DFT results

Formula  Symmetry  System  Method  Volume [Å³ per atom]  lab value
PrFeSi2  Cmcm  -  PBEsol  16.4  volume 17.55 Å³/atom (diffraction)
Ta2Zr2In2AlGa  No. 99  superlattice, 2/2 stacking  HSE06  18.9  -
orthorhombic Ir$_{2}$Ta  Cmmm  -  PBEsol  15.1  -
beta-AlPt  -  -  SCAN  14.0  -
zinc blende HgSe  -  -  PBEsol  29.0  volume 27.98 Å³/atom (diffraction)
hexagonal SnAuU  P6$_{3}$/mmc  -  PBEsol  20.9  -
tetragonal Cu$_{3}$Li  I4/mmm  -  PBEsol  11.4  -
Y2SeSF2  P2/m  1 + 1 superlattice  PET-MAD-S 1.6 (machine-learned potential)  20.3  -